Simulation summary

compound	symmetry	case	experimental value	functional	remark	result
zinc-blende InP	F-43m	interstitial Si	-	r2SCAN+rVV10	with one P atom pushed out of its site	relaxation volume of one Si interstitial 22.1 Å^3
Ti3BiTe	P4/nmm	-	-	r2SCAN, with faces that a learned potential relaxed and DFT didn't	-	5 nm particle formation energy from slabs optimized with a machine learning potential rather than DFT -0.241 eV atom⁻¹
tetragonal BaCdCl4	P4/nbm, tetragonal	-	-	r2SCAN+rVV10	-	crystal density 3.74 g/cm^3; energy above the convex hull of competing phases 32 meV per atom; cohesive energy 3.66 eV atom⁻¹
tetragonal AgMgInSe3	P-4, tetragonal	-	-	r2SCAN+rVV10	-	atomic volume 27 Å3/atom
triclinic Cs12Pb11BeBr24Cl12	P1, triclinic	-	-	r2SCAN meta-GGA	-	crystal density 4.58 g/cm^3; energy above the convex hull of competing phases 33 meV per atom; cohesive energy 3.09 eV atom⁻¹
rhombohedral Ti2CN	R-3m, rhombohedral	-	-	r2SCAN+rVV10	-	magnetic moment per atom 0.0 Bohr magnetons per atom
cubic Ce2Ni21B6	Fm-3m, cubic	(1 0 0) surface plane, no spin	-	r2SCAN meta-GGA	-	E_surf 2.2 J/m2
KScS2	R-3m	-	volume 22.76 Å³/atom (292 K, diffraction)	r2SCAN meta-GGA	-	atomic volume 23 Å3/atom
tetragonal YAlC	P4/nmm, tetragonal	-	-	r2SCAN meta-GGA	-	Wulff-averaged surface energy 1.09 J/m2; percentage of total facet area from the dominant form in the equilibrium morphology 71 %; flatness of the equilibrium crystal shape 1; crystal elongation from the Wulff construction 1.5; sphericity of the equilibrium crystal shape 0.84; formation energy E_f of 5 nm NPs -0.267 eV atom⁻¹
tetragonal W2Si	I4/mcm, tetragonal	slab: large	-	RPBE	−2.07 eV on another face	*CO adsorption energy ΔE from RPBE -1.832 eV
M-fergusonite samarium niobate	-	point defect v(O) (q = 0)	-	r2SCAN meta-GGA	4f moments left out	M_tot(with vacancy) − M_tot(pristine) 0.00 μ_B
chalcopyrite MgSnP2	-	-	-	the study of doping limits (r2SCAN+rVV10, against HSE06's band edges)	-	n-type Fermi-level limit below EC 0.24 eV; p-type pinning energy relative to the VBM 0.65 eV; lower of the n-type and p-type doping limits 0.24 eV
orthorhombic Ag4ZnGa	Pnma, orthorhombic	-	-	r2SCAN meta-GGA	-	magnetic moment per atom 0.0 Bohr magnetons per atom
cubic In8As7N	F-43m, cubic	-	-	r2SCAN meta-GGA	-	modulus of rigidity 28 GPa; Young modulus 72 GPa
orthorhombic ScNbB3	Cmcm, orthorhombic	-	-	r2SCAN meta-GGA	-	ΔHf -0.9 eV atom⁻¹
hexagonal Ca3Ag5	P-62m, hexagonal	-	-	r2SCAN meta-GGA	-	magnetic moment per atom 0.0 Bohr magnetons per atom